Simulation summary

crystal & symmetry & system & theory & remark & result & experiment \\
\hline
Bi2InSbTe6 & Cm & - & PBE+D3(BJ) & - & DOS near EF (about ±0.4 eV) 0.179 states/eV per atom & - \\
Pt2Si & I4/mmm & (100) surface, 11.9 Å film & GGA-PBEsol & - & DOS near EF (about ±0.2 eV) 0.390 states/eV per atom & - \\
ordered SnS0.5Se1.5 & P-3m1 & Cl substitutional on Se (ClSe) (site 3 of 3), 5.56% Cl-doped & PBE+D3(BJ) & - & calculated widest band gap in the vicinity of the Fermi level 0.355 eV; calculated energy of the lowest unoccupied state relative to the highest occupied state 0.000 eV & - \\
Fe2RhCo & P4/mmm & (110)-oriented surface, film 6.1 angstroms in thickness & GGA-PBEsol & - & work function 4.92 eV & - \\
NiCO3 & R-3c & - & CHGNet 0.3.0 (machine-learned potential) & not the ground state & average volume per atom 9.4 Å³ per atom & volume = 9.05 Å³/atom (diffraction) \\
Mg3Sc & Pm-3m & (111)-oriented surface, film 5.2 angstroms in thickness & r²SCAN & - & work function 3.86 eV & - \\
TiVO4 & I-4m2 & (100) surface, 3.8 Å film & r²SCAN & doubtful: it includes the strain energy of another functional's geometry & surface energy γ 0.54 J/m² & - \\
Fe3Sn & - & (0001) film, about 8 Å thick & r²SCAN & - & net magnetization 1.95 μB/atom & - \\
ordered Cd0.5Hg0.5S & P3m1 & As substitutional on S (AsS) (next to 1 Cd and 3 Hg), on 1 of 18 sublattice sites & GGA-PBEsol & - & a-axis length 4.146 Å; length of lattice vector c 6.793 Å; mean dopant-site bond length (CN = 4) 2.555 Å; per-atom volume change ΔV/V0 0.514 % & - \\
ordered Ge0.5Si2.5C & R3m & (11-20)-oriented surface, film 8.2 angstroms in thickness & GGA-PBEsol & - & surface energy γ 0.83 J/m² & - \\
Sc2SeTe2 & P-6m2 & - & GGA-PBE & - & bulk modulus B 49 GPa & - \\
ZnS (zinc sulfide) & Cm & Cl substitutional on S (ClS) (site 4 of 5), on 1 of 15 sublattice sites & vdW-DF-cx & - & calculated widest band gap in the vicinity of the Fermi level 1.908 eV; calculated energy of the lowest unoccupied state relative to the highest occupied state 0.000 eV & undoped ZnS (phase not stated): band gap = 3.8 eV (direct) \\